{"formula": "GeSi3C6", "sg": "R3m", "case": "at 1.5 GPa", "xc": "r2SCAN", "calculated band gap [eV]": 0.00}
{"formula": "ordered Rb0.5Li0.5TaO3", "sg": "R32, No. 155", "xc": "PBEsol", "density [g/cm³]": 7.386, "mean distance to the nearest neighbour [Å]": 2.106, "lattice constant a [Å]": 5.570, "lattice constant c [Å]": 13.82, "mean distance from the Rb site to its 12 nearest neighbours [Å]": 2.807}
{"formula": "ordered Sb2S1.5Te1.5", "case": "2D form", "xc": "HSEsol", "remark": "doubtful", "electron affinity [eV]": 5.06}
{"formula": "cubic lithium sulfide", "xc": "PBE+D3(BJ)", "hole mass (harmonic mean over directions) [m_e]": 0.704, "shear modulus (Hill average) [GPa]": 36.94, "Young's modulus (Hill average) [GPa]": 87.79, "elastic constant C11 [GPa]": 92.45, "elastic constant C12 [GPa]": 24.18}
{"formula": "V4GaS8", "sg": "F-43m", "case": "+2.4% uniaxial strain along [001]", "xc": "PBE", "remark": "doubtful: the average over energy may be far from the value at the Fermi level itself, and can even change the other way", "density of states within about 0.4 eV of the Fermi level [states/eV per atom]": 0.407, "spin polarisation near the Fermi level [%]": -28.37}
{"formula": "N2RuV", "sg": "P-6, No. 174", "case": "at the lattice parameters of TaRuN2", "xc": "LDA", "density of states within about 0.4 eV of the Fermi level [states/eV per atom]": 0.880}
{"formula": "AgRe2Zn", "sg": "P4/mmm, No. 123", "xc": "PBEsol", "volume [Å³ per atom]": 14.8}
{"formula": "LiAgFeTe2", "sg": "C2/m", "xc": "PET-OMat-S (machine-learned potential)", "remark": "not the ground state", "shear modulus (Hill average) [GPa]": 13.45, "Young's modulus (Hill average) [GPa]": 35.86}
{"formula": "Au3Ag", "sg": "Pm-3m", "case": "on the lattice of Au3Zn", "xc": "revPBE", "remark": "doubtful", "density of states within about 0.2 eV of the Fermi level [states/eV per atom]": 0.251, "mean Fermi velocity [10⁵ m/s]": 10.18}
{"formula": "ordered Ta0.5Nb0.5N", "sg": "P-6m2, No. 187", "xc": "PBEsol", "elastic constant C13 [GPa]": 186.2, "elastic constant C33 [GPa]": 672.5, "elastic constant C44 [GPa]": 219.8, "Poisson's ratio (Hill average)": 0.241, "longitudinal speed of sound in a polycrystal [km/s]": 7.345, "transverse speed of sound in a polycrystal [km/s]": 4.292}
{"formula": "CrNbN2", "sg": "P-6m2", "xc": "MACE-MPA-0 (machine-learned potential)", "shear modulus (Hill average) [GPa]": 133.0, "Young's modulus (Hill average) [GPa]": 343.4, "elastic constant C11 [GPa]": 442.4, "elastic constant C12 [GPa]": 138.6, "elastic constant C13 [GPa]": 169.3, "elastic constant C33 [GPa]": 682.2}
{"formula": "Ga2Al3Sb5", "sg": "Imm2", "case": "-2.25% biaxial strain in the (100) plane, other dimensions held", "xc": "r2SCAN", "hole mass (harmonic mean over directions) [m_e]": 0.182, "energy relative to the unstrained cell [meV/atom]": 13.33, "mean in-plane stress, positive in tension [GPa]": -3.348}
{"formula": "rutile TiO2", "sg": "P42/mnm", "case": "at 3 GPa", "experiment": "TiO2 (rutile, P42/mnm) at ambient pressure: band gap = 3.0 eV (bulk)", "xc": "PBE", "calculated band gap [eV]": 1.83}
{"formula": "Rh5B4", "sg": "P63/mmc", "experiment": "volume = 10.72 Å³/atom (diffraction)", "xc": "PET-OMat-S (machine-learned potential)", "volume [Å³ per atom]": 10.9}
{"formula": "zinc metagermanate", "sg": "R32, No. 155", "xc": "MACE-MPA-0 (machine-learned potential)", "formation energy [eV per atom]": -1.65}
{"formula": "γ-CuBr", "sg": "F-43m", "case": "+3% biaxial strain in the (001) plane, other dimensions held", "experiment": "unstrained CuBr (F-43m): highest zone-centre phonon = 138 cm⁻¹ (single crystal, 80 K, Raman)", "xc": "PET-OMAD-S (machine-learned potential)", "remark": "without LO-TO splitting", "highest zone-center phonon frequency [cm⁻¹]": 117}
{"formula": "SnGe", "sg": "Imm2", "xc": "PBE", "volume [Å³ per atom]": 30.1}
{"formula": "AlGa2Sb3", "sg": "P3m1, No. 156", "case": "+2% isotropic strain within the (10-10) plane", "xc": "HSEsol", "calculated band gap [eV]": 0.67}
{"formula": "BiI6Sb", "case": "2D form, +2% uniaxial strain along the shortest lattice vector", "xc": "PBE", "remark": "doubtful", "hole mass (harmonic mean over directions) [m_e]": 3.054}
{"formula": "O4SiZr", "sg": "I-4m2, No. 119", "case": "-3.6% isotropic strain within the (001) plane", "xc": "SevenNet-l3i5 (machine-learned potential)", "lowest optical phonon at the zone centre (negative if imaginary) [cm⁻¹]": 131.7}
{"formula": "Pt2PdNiSi4", "sg": "Pm", "xc": "PBE", "volume [Å³ per atom]": 14.5}
{"formula": "ordered Sn0.5Ge0.5O2", "sg": "Cmmm, No. 65", "xc": "r2SCAN", "calculated band gap [eV]": 1.73}
{"formula": "PSnTe3", "sg": "C2/m, No. 12", "xc": "r2SCAN+rVV10", "remark": "doubtful", "density of states within about 0.2 eV of the Fermi level [states/eV per atom]": 0.123}
{"formula": "germanium monoxide", "sg": "Fm-3m, No. 225", "xc": "PBEsol", "shear modulus (Hill average) [GPa]": 33.95, "Young's modulus (Hill average) [GPa]": 93.45, "Poisson's ratio (Hill average)": 0.377, "longitudinal speed of sound in a polycrystal [km/s]": 5.495, "transverse speed of sound in a polycrystal [km/s]": 2.446, "elastic Debye temperature [K]": 349.7}
{"formula": "ordered Sn0.125Si0.875C", "sg": "Pm, No. 6", "case": "-1.5% isotropic strain within the (001) plane", "xc": "HSE06@PBE", "calculated smallest direct gap [eV]": 2.361}
{"formula": "Ag3CdNiSe4", "sg": "P-43m", "case": "+1% uniaxial strain along [001]", "xc": "PBE", "net magnetic moment [μB per atom]": 0.12}
{"formula": "2H-tungsten diselenide", "xc": "optB88-vdW", "lowest optical phonon at the zone centre (negative if imaginary) [cm⁻¹]": 27.16}
{"formula": "strontium peroxide", "sg": "I4_1/amd, No. 141", "xc": "LDA", "remark": "doubtful: it includes the strain energy of another functional's geometry", "energy relative to the I4/mmm structure [meV/atom]": 858.8}
{"formula": "chalcopyrite zinc silicon arsenide", "case": "-1% isotropic strain within the (100) plane", "xc": "PET-MAD-S 1.6 (machine-learned potential)", "energy relative to the unstrained cell [meV/atom]": 1.622, "mean in-plane stress, positive in tension [GPa]": -1.185}
{"formula": "ordered Hg0.25Mg0.75S0.5Se0.5", "sg": "Cmm2, No. 35", "xc": "AM05", "bulk modulus [GPa]": 52}
{"formula": "BaO6PbSn2", "sg": "Pmm2, No. 25", "case": "4 GPa", "xc": "PBE", "volume [Å³ per atom]": 14.1}
{"formula": "ordered Sn0.5Si0.5O2", "sg": "Cmmm, No. 65", "case": "at the lattice parameters of GeSiO4", "xc": "PBE0", "calculated band gap [eV]": 6.78}